Calculated properties

Calculations on the Ba1 Pd2 Sn2 (100) surface in P4/nmm (9.5 Å thick layer) with HISS+SOC (remark: doubtful: it includes the strain energy of another functional's geometry) yield a γ_surf of 0.8 J/m². Calculations on a Va_Cd[0] center in a sheet of Br6 Cd1 Mn2 (36-atom supercell) with HSEsol yield a theoretical widest band gap in the vicinity of the Fermi level of 3.452 eV, a M_tot per cell of 38 μB and a highest spin magnetic moment among all atomic sites of 4.583 μB. In experiments on Mg1 O6 Ta2 (P42/mnm), the band gap is 4.28 eV (absorption edge in optical transmission). With optB88-vdW, we obtain for Mg1 O6 Ta2 in P4₂/mnm a theoretical widest band gap in the vicinity of the Fermi level of 2.955 eV and a theoretical HOMO-LUMO energy gap ΔEHL of 2.955 eV. Calculations on the Al2 Lu1 Ni1 (001) surface in Cmcm (13.5 Å thick layer) with r²SCAN+rVV10 yield a γ_surf of 2.2 J/m². Calculations on N substituting for O (4-fold site) in BaSrSe2O8 in R-3 (12.5% N) with HSE06 yield a theoretical HOMO-LUMO energy gap ΔEHL of 2.620 eV, a M_tot per cell of 1 μB and a highest spin magnetic moment among all atomic sites of 0.579 μB. With r²SCAN+D3(BJ), we obtain for WSSe in Pnnm a volume per atom of 19 Å³ per atom. Calculations on Al1 Mn1 Mo1 W1 in F4̄3m with PBEsol yield a volume per atom of 14 Å³ per atom. With r2SCAN, we obtain for a Va_Ge[0] center (site 1 of 2) in Ge2 Hf1 O8 Ti1 in Cm (36-atom supercell) a M_tot per cell of 4 μB and a highest spin magnetic moment among all atomic sites of 1.312 μB. Calculations on the Ge1 Mo4 Si2 V1 (101) surface in I4/mcm (8.6 Å thick layer) with PBEsol yield a work function φ of 4.4 eV. Calculations on In3 Pt1 Ti12 in P4/mmm with HISS yield a DOS within ~0.4 eV of EF of 0.833 states/eV per atom. Calculations on AgAu3In4Sn4 in P-43m with r2SCAN yield a ΔH_mix relative to AgInSn (F4̄3m) and AuInSn (F4̄3m) of 1.722 meV per atom. With r²SCAN+D3(BJ), we obtain for a sheet of Mo1 Pd1 Se6 Zr1 in Cm (number of layers: 1) a formation energy of -0.7 eV atom⁻¹. With HSE06, we obtain for Cd3 Mg2 S8 Zn3 in Pm a theoretical widest band gap in the vicinity of the Fermi level of 2.845 eV and a theoretical HOMO-LUMO energy gap ΔEHL of 2.845 eV. Calculations on C5 Nb2 Si3 in P3m1 with LDA yield a DOS within ~0.4 eV of EF of 0.351 states/eV per atom. With mTASK, we obtain for a neutral Na vacancy in CsKNa2Te2 in P4mm (24-atom cell) a highest spin magnetic moment among all atomic sites of 0.157 μB. Calculations on As substituting for P (site 2 of 4) in SrP3 in C2/m (1 in 24) with r2SCAN yield an energy of substitution of 0.2 eV. Calculations on the Ge1 O4 Sr2 (100) surface in P2₁/m (10.8 Å thick layer) with HSE06 yield a theoretical VBM–CBM gap of 4.6 eV. Calculations on a (110) film of Ti4AgZn (about 8 Å thick, with Cu for the outermost Ag) with r2SCAN yield a theoretical VBM–CBM gap of 0.0 eV. With LDA, we obtain for Ag3 Br2 Cl2 in P1̄ a DOS within ~0.2 eV of EF of 0.313 states/eV per atom. With r2SCAN, we obtain for the Ga1 La5 Se4 (100) surface in I4/m (19.2 Å thick layer) a nearest-neighbor distance averaged over all atoms of 3.010 Å, a geometric slab thickness excluding atomic radii of 18.64 Å and a shortest interatomic distance d_min of 2.888 Å. With PBEsol, we obtain for Bi3 Se2 Te1 Y6 in C2/m a bulk modulus K of 68 GPa. With HSE06, we obtain for a Va_Zn[0] center (next to 3 S and 1 Se) in Hg2 S3 Se1 Zn2 in Pm (32-atom supercell) a theoretical widest band gap in the vicinity of the Fermi level of 1.296 eV and a theoretical HOMO-LUMO energy gap ΔEHL of 0.000 eV. Calculations on Pd2 Pt3 Te1 in C2/m with PBEsol (remark: doubtful: the average over energy may be far from the value at the Fermi level itself, and can even change the other way) yield a DOS within ~0.4 eV of EF of 0.721 states/eV per atom. With HSE06, we obtain for the Al4 As2 In1 Sb3 (010) surface in Cm (4.3 Å thick layer) a theoretical direct gap Eg,dir of 2.272 eV.